As measured, unstrained BaSnO3 (cubic, Pm-3m) has a density of 7.24 g/cm³ (298 K). PBE gives cubic BaSnO3 (space group Pm-3m) (+1.2% biaxial strain in the (110) plane) a density ρ of 6.823 g/cc, a mean NN distance of 2.264 Å, a min. Sn–1NN distance of 2.093 Å, a distance from Sn to its farthest first-shell neighbor of 2.112 Å and an out-of-plane strain normal to (110) of -0.681 %.
In experiments on Hf (P63/mmc), the density is 13.31 g/cm³ (hcp) and a = 3.2, c = 5.07 Å (hcp, 298 K). LDA predicts that alpha-Hf has a density ρ of 14.18 g/cc, a lattice parameter along the a axis of 3.121 Å and a unit-cell parameter c of 4.954 Å.
r2SCAN+D3(BJ) predicts that SnReS2Te2 (space group Pmn21, no. 31) has a density ρ of 6.988 g/cc, a mean NN distance of 2.523 Å, a lattice parameter along the a axis of 3.406 Å, a lattice parameter b of 7.062 Å, a unit-cell parameter c of 12.33 Å and an average Sn-site bond length (8 nearest neighbors) of 2.957 Å.
r2SCAN predicts that ordered Si0.375Ge0.625 (space group Pmm2, no. 25) has a density ρ of 4.285 g/cc, a mean NN distance of 2.395 Å, a lattice parameter along the a axis of 3.946 Å, a lattice parameter b of 7.884 Å, a unit-cell parameter c of 5.574 Å and an average Si-site bond length (4 nearest neighbors) of 2.393 Å.
In experiments on ZnS (P63mc), the density is 4.09 g/cm³ (wurtzite 2H, X-ray density) and a = 3.823, c = 6.256 Å (2H wurtzite, pure end member of linear composition fit). PBE gives wurtzite ZnS (space group P63mc, no. 186) a density ρ of 3.999 g/cc, a mean NN distance of 2.359 Å, a lattice parameter along the a axis of 3.848 Å, a unit-cell parameter c of 6.310 Å and an average S-site bond length (4 nearest neighbors) of 2.360 Å.
PBEsol predicts that GePb2C3 (space group C2/m, no. 12) has a density ρ of 8.517 g/cc, a mean NN distance of 1.889 Å, a lattice parameter along the a axis of 17.98 Å, a lattice parameter b of 2.771 Å, a unit-cell parameter c of 8.187 Å and a β angle of the conventional unit cell of 90.63 °.
PBEsol predicts that CoCu (space group P3m1, no. 156) has a density ρ of 9.369 g/cc, a mean NN distance of 2.429 Å, a lattice parameter along the a axis of 2.474 Å, a unit-cell parameter c of 8.188 Å and an average Cu-site bond length (12 nearest neighbors) of 2.505 Å.
When InAs (zincblende, F-43m) is measured, the density is 5.667 g/cm³. PBEsol predicts that rock-salt InAs (space group Fm-3m) has a density ρ of 6.968 g/cc, a mean NN distance of 2.828 Å, a lattice parameter along the a axis of 5.655 Å and an average As-site bond length (6 nearest neighbors) of 2.828 Å.
Experimentally, HfSiO4 (tetragonal, I41/amd) has a density of 7 g/cm³ (298 K). PBEsol predicts that HfSiO4 (space group P2) has a density ρ of 4.865 g/cc, a mean NN distance of 1.714 Å, a lattice parameter along the a axis of 5.848 Å, a lattice parameter b of 5.574 Å, a unit-cell parameter c of 8.660 Å and a β angle of the conventional unit cell of 101.0 °.
PBEsol predicts that Pb2CrReO6 (space group Fm-3m, no. 225) (remark: doubtful) has a density ρ of 10.38 g/cc, a mean NN distance of 2.114 Å, a lattice parameter along the a axis of 7.823 Å and an average Pb-site bond length (12 nearest neighbors) of 2.766 Å.
PBE+D3(BJ) gives GaScCl6 (space group R3) a density ρ of 2.781 g/cc, a mean NN distance of 2.405 Å, a lattice parameter along the a axis of 6.203 Å, a unit-cell parameter c of 17.60 Å and an average Ga-site bond length (6 nearest neighbors) of 2.394 Å.
In the lab, TiAu (Pm-3m) shows a = 3.254 Å (diffraction). PBEsol gives B2 TiAu (space group Pm-3m, no. 221) a density ρ of 12.16 g/cc, a mean NN distance of 2.790 Å, a lattice parameter along the a axis of 3.222 Å and an average Au-site bond length (8 nearest neighbors) of 2.790 Å.